Formula; Symmetry; Case; experiment; Theory; Volume [Å³ per atom]
tetragonal Ag2CdGeTe4; I-42m, No. 121; -; -; r²SCAN; 32.3
orthorhombic H2NaP; Imm2, No. 44; -; -; GGA-PBEsol; 14.9
tetragonal Cu4Sn; I4/m, No. 87; -; -; AM05; 13.3
trigonal InSe3Y; P3m1, No. 156; -; -; LDA; 27.2
orthorhombic MgO2Zn; Cmmm, No. 65; -1.5% isotropic strain within the (001) plane; -; PET-OMAD-S (machine-learned potential); 12.2
In3Al2Sb2As3; R3m; +2% uniaxial strain along [1-100]; -; PET-MAD-S 1.6 (machine-learned potential); 28.9
tetragonal GeSi3WZr; P4mm, No. 99; -; -; r2SCAN+SOC; 15.3
tetragonal AgO4PbSc; I-4, No. 82; -; -; r²SCAN; 18.6
tetragonal FePdSc2; P4/mmm, No. 123; -; -; GGA-PBEsol; 15.8
trigonal CHfInTa; P-3m1, No. 164; -; -; MACE-MPA-0 (machine-learned potential); 16.8
hexagonal La2O6ScY; P-6m2, No. 187; -; -; vdW-DF3-opt2; 19.6
La2AuGe; Amm2; -; -; HSE; 27.9
trigonal F6Na2Sn; P-31m, No. 162; -; -; r²SCAN; 13.5
tetragonal Bi2Li2O2SSe; P4mm, No. 99; -; -; rVV10; 17.7
cubic CIn2Ni6; Fm-3m, No. 225; -; -; revTPSS; 11.6
monoclinic Ge4SiSn3; Cm, No. 8; at 1 GPa; -; r²SCAN; 26.5
monoclinic Cl2La2OS3Sr2; Pm, No. 6; -; -; HSE; 37.1
cubic Hf3Te; Pm-3m, No. 221; -; -; r2SCAN+SOC; 21.2
cubic GeSr2; Fm-3m, No. 225; uniaxial strain ∥ [111]: -1%; unstrained GeSr2 (Pnma): volume = 33.67 Å³/atom (diffraction); LDA; 34.7
tetragonal BaMgSr2; P4/mmm, No. 123; -; -; r²SCAN; 49.4
cubic Cd2Cu; Fm-3m, No. 225; -; -; r2SCAN-L; 20.6
monoclinic AgAu4In; C2/m, No. 12; uniaxial strain ∥ [001]: -0.8%; -; PET-OMAD-S (machine-learned potential); 17.5
rhombohedral perovskite KNbO3; -; -; KNbO3 (P4mm): volume = 12.98 Å³/atom (diffraction); r2SCAN+D3(BJ); 12.9
trigonal AsO6PbPt; P312, No. 149; -; -; MACE-MPA-0 (machine-learned potential); 13.9